Calculated properties

Mg8Bi (I4/mmm) was studied in r2SCAN, where its volume equals 23.4 Å³ per atom.
Within PET-OMat-S (machine-learned potential), orthorhombic VMoSi<sub>2</sub>Ge<sub>2</sub> (Aem2) is found to have a volume of 14.2 Å³ per atom.
Within MACE-MPA-0 (machine-learned potential), orthorhombic Ga<sub>2</sub>AlSb<sub>3</sub> (Cmc2<sub>1</sub>) is found to have a volume of 29.8 Å³ per atom.
orthorhombic NiPd<sub>7</sub>Cu<sub>2</sub> (Amm2) was studied in PBEsol, where its volume equals 13.6 Å³ per atom.
Within HSE06, monoclinic YScSe<sub>2</sub> (Cm) is found to have a volume of 22.0 Å³ per atom.
orthorhombic Mg<sub>5</sub>ZnGeO<sub>8</sub> (Immm) was studied in rigid-ion Morse (force field), where its volume equals 10.1 Å³ per atom.
Ca2GaGeAs (P21/m) was studied in PBEsol, where its volume equals 24.9 Å³ per atom.
Within BEEF-vdW, orthorhombic Ag<sub>2</sub>ZnSiSe<sub>2</sub>Te<sub>2</sub> (Fmm2) is found to have a volume of 28.6 Å³ per atom.
tetragonal Lu<sub>2</sub>Ni<sub>2</sub>In (P4/mbm) was studied in PBEsol, where its volume equals 18.1 Å³ per atom.
orthorhombic Ca<sub>6</sub>Zn<sub>5</sub>Sn (Immm) was studied in PET-OMat-S (machine-learned potential), where its volume equals 25.7 Å³ per atom.
SiGeS2 (Cm) was studied in HSE06+D3(BJ), where its volume equals 22.2 Å³ per atom.
Within PBEsol, Ca4Bi4O8IBr3 (Cm) is found to have a volume of 19.8 Å³ per atom.
Within SevenNet-l3i5 (machine-learned potential), Ru3Pt2Ni (Cm) is found to have a volume of 14.1 Å³ per atom.
Within MACE-MPA-0 (machine-learned potential), MgZr2Sn (I4/mmm) is found to have a volume of 21.7 Å³ per atom.
Within PET-OMAD-S+D3(BJ) (machine-learned potential), rhombohedral CaZnAsCl (R-3m) is found to have a volume of 21.6 Å³ per atom.
monoclinic BiVO<sub>4</sub> (bismuth vanadate) (C2) was studied in PBEsol, where its volume equals 15.0 Å³ per atom. Experimentally, BiVO4 (Pbcn) has a volume of 13.44 Å³/atom (diffraction).
Within PBEsol, hexagonal CaCuAs (P-62m) is found to have a volume of 18.2 Å³ per atom.
Within MACE-MPA-0 (machine-learned potential), tetragonal BaMgBi<sub>2</sub> (P4/nmm) is found to have a volume of 35.4 Å³ per atom.
monoclinic V<sub>9</sub>W (P2<sub>1</sub>/m) was studied in PBEsol, where its volume equals 13.2 Å³ per atom.
monoclinic SrMg<sub>3</sub>ZnO<sub>5</sub> (Cm) was studied in MACE-MPA-0 (machine-learned potential), where its volume equals 11.6 Å³ per atom.
rhombohedral CaTiSb<sub>2</sub> (R3m) was studied in PBEsol, where its volume equals 25.6 Å³ per atom.
Within SevenNet-l3i5 (machine-learned potential), tetragonal Ni<sub>2</sub>AuZn (P4/mmm) is found to have a volume of 13.5 Å³ per atom.
Within PBEsol, tetragonal Ir<sub>2</sub>PtAl<sub>2</sub>Co (I4/mmm) is found to have a volume of 13.4 Å³ per atom.
tetragonal Co<sub>10</sub>MoWSi<sub>8</sub> (I4/mmm) was studied in MACE-MPA-0 (machine-learned potential), where its volume equals 10.9 Å³ per atom.
orthorhombic NbCo<sub>5</sub> (Cmmm) was studied in PBEsol, where its volume equals 11.3 Å³ per atom.
CuAlSSe (Cc) was studied in PBEsol, where its volume equals 19.6 Å³ per atom.
In4GaAs5 (I-4m2) was studied in r2SCAN, where its volume equals 27.3 Å³ per atom.
orthorhombic Ga<sub>12</sub>Sn<sub>3</sub>Sb<sub>6</sub>TeS<sub>2</sub> (Fmm2) was studied in PBEsol, where its volume equals 27.5 Å³ per atom.
orthorhombic LaZn<sub>2</sub>GaGe (Imm2) was studied in SevenNet-l3i5 (machine-learned potential), where its volume equals 20.0 Å³ per atom.
tetragonal Sc<sub>5</sub>As<sub>4</sub>S (I4/m) was studied in PBEsol, where its volume equals 19.3 Å³ per atom.
Within PBEsol, monoclinic Sn<sub>2</sub>Ge<sub>2</sub>TeSe<sub>3</sub> (Cm) is found to have a volume of 25.1 Å³ per atom.
Within HSE06, cubic Cs<sub>2</sub>NaCrF<sub>6</sub> (Fm-3m) is found to have a volume of 16.8 Å³ per atom. In the lab, Cs2NaCrF6 (R-3m) shows a volume of 17.06 Å³/atom (diffraction).